DFT results

Within rev-vdW-DF2, Mn2PBr [R3m] (at 1.5 GPa) (remark: doubtful) is found to have a density of states N(E) averaged over approximately EF ± 0.2 eV of 0.540 states/eV per atom and a spin polarization around the Fermi energy of -20.85 %.
Within rev-vdW-DF2, CsCl-type SbIn is found to have a density of states N(E) averaged over approximately EF ± 0.2 eV of 0.593 states/eV per atom and an average Fermi velocity of 11.42 10⁵ m/s.
hexagonal HfSe [P-6m2, hexagonal] (on the lattice of HfS) was studied in r2SCAN, where its density of states N(E) averaged over approximately EF ± 0.2 eV equals 0.070 states/eV per atom.
A freestanding sheet of VS2 was studied in PBEsol, where its density of states N(E) averaged over approximately EF ± 0.2 eV equals 0.434 states/eV per atom, its spin polarization around the Fermi energy equals -11.05 % and its highest spin magnetic moment among all atomic sites equals 0.994 μB.
Within LDA, trigonal ordered Hf0.5Ti0.5Se2 [P-3m1, trigonal] (+1% uniaxial strain along [11-20]) is found to have a density of states N(E) averaged over approximately EF ± 0.2 eV of 0.206 states/eV per atom.
hexagonal NbSeTe [P-6m2, hexagonal] was studied in vdW-DF2, where its density of states N(E) averaged over approximately EF ± 0.2 eV equals 1.200 states/eV per atom, its G_Hill equals 14.81 GPa, its Young's modulus (Voigt–Reuss–Hill average) equals 38.58 GPa, its elastic modulus C11 equals 94.47 GPa, its elastic modulus C12 equals 37.54 GPa and its elastic modulus C13 equals 11.15 GPa.
In the lab, MnAuSb (F-43m) shows an ordered moment of 4.2 μB (for Mn). Within PBEsol, half-Heusler MnAuSb (remark: not the ground state) is found to have a density of states N(E) averaged over approximately EF ± 0.2 eV of 0.478 states/eV per atom, an average Fermi velocity of 4.591 10⁵ m/s, a spin polarization around the Fermi energy of -38.91 % and a highest spin magnetic moment among all atomic sites of 4.092 μB.
orthorhombic Fe3NiO4 [Pmmm, orthorhombic] (-1% biaxial strain in the (001) plane) was studied in PBEsol (remark: doubtful), where its density of states N(E) averaged over approximately EF ± 0.2 eV equals 0.774 states/eV per atom, its spin polarization around the Fermi energy equals -75.94 % and its strain energy equals 1.076 meV/atom.
Ti2CSn MAX phase (-0.8% biaxial strain in the (0001) plane) was studied in PBEsol, where its density of states N(E) averaged over approximately EF ± 0.2 eV equals 0.459 states/eV per atom, its strain energy equals 1.968 meV/atom and its average in-plane stress (tensile positive) equals -2.671 GPa.
rhombohedral ordered GaAs0.2Sb0.8 [R3m, rhombohedral] was studied in PBE, where its density of states N(E) averaged over approximately EF ± 0.2 eV equals 0.026 states/eV per atom.
monoclinic ordered NiSi0.25Ge0.75 [Pm, monoclinic] was studied in LDA, where its density of states N(E) averaged over approximately EF ± 0.2 eV equals 0.319 states/eV per atom.
Experiment gives Co (cubic close-packed (fcc), nanocrystalline, Fm-3m) an ordered moment of 1.8 μB (film, 21.6 nm, for Co, 300 K, SQUID magnetometry). Co [Fm-3m] was studied in PBEsol, where its density of states N(E) averaged over approximately EF ± 0.2 eV equals 1.142 states/eV per atom, its average Fermi velocity equals 3.741 10⁵ m/s, its spin polarization around the Fermi energy equals -73.83 % and its highest spin magnetic moment among all atomic sites equals 1.612 μB.
HfOsSi [P-62m] was studied in r2SCAN+SOC (remark: doubtful: the average over energy may be far from the value at the Fermi level itself, and can even change the other way), where its density of states N(E) averaged over approximately EF ± 0.2 eV equals 0.416 states/eV per atom.
Ta2RuN3 [P-6] was studied in optB88-vdW, where its density of states N(E) averaged over approximately EF ± 0.2 eV equals 0.705 states/eV per atom.
Within WC, rhombohedral V2WHf2C5 [R-3m, rhombohedral] is found to have a density of states N(E) averaged over approximately EF ± 0.2 eV of 0.324 states/eV per atom.
Within r2SCAN+rVV10, Ta3NbWMo3 [Cmm2] (+0.5% biaxial strain in the (001) plane) is found to have a density of states N(E) averaged over approximately EF ± 0.2 eV of 0.700 states/eV per atom.
trigonal Ti3Mo2Cu5 [P3m1, trigonal] was studied in r2SCAN, where its density of states N(E) averaged over approximately EF ± 0.2 eV equals 0.927 states/eV per atom.
Na4RuPtSb4 [C2/m] (+2.25% uniaxial strain along [010]) was studied in r2SCAN, where its density of states N(E) averaged over approximately EF ± 0.2 eV equals 0.343 states/eV per atom.
Within PBEsol, trigonal IrCo2 [P-3m1, trigonal] (+0.8% biaxial strain in the (0001) plane) is found to have a density of states N(E) averaged over approximately EF ± 0.2 eV of 0.975 states/eV per atom, a spin polarization around the Fermi energy of -20.09 %, a highest spin magnetic moment among all atomic sites of 1.659 μB, a strain energy of 2.642 meV/atom and an average in-plane stress (tensile positive) of 4.490 GPa.
tetragonal RuRhAl2 [P4/mmm, tetragonal] was studied in LDA, where its density of states N(E) averaged over approximately EF ± 0.2 eV equals 0.398 states/eV per atom and its average Fermi velocity equals 5.713 10⁵ m/s.
Within LDA, tetragonal LiAg3 [I4/mmm, tetragonal] is found to have a density of states N(E) averaged over approximately EF ± 0.2 eV of 0.293 states/eV per atom and an average Fermi velocity of 10.67 10⁵ m/s.
tetragonal NbZrO4 [P-4m2, tetragonal] was studied in PBEsol, where its density of states N(E) averaged over approximately EF ± 0.2 eV equals 0.633 states/eV per atom.
gray tin (Sn) (+1.6% uniaxial strain along [001], other dimensions held) was studied in PBE+D3(BJ), where its density of states N(E) averaged over approximately EF ± 0.2 eV equals 0.072 states/eV per atom, its strain energy equals 1.606 meV/atom and its applied uniaxial stress (σ > 0 for tension) equals 0.859 GPa.
Within r2SCAN, orthorhombic Pd3Ag3Sn2 [Pmm2, orthorhombic] is found to have a density of states N(E) averaged over approximately EF ± 0.2 eV of 0.353 states/eV per atom.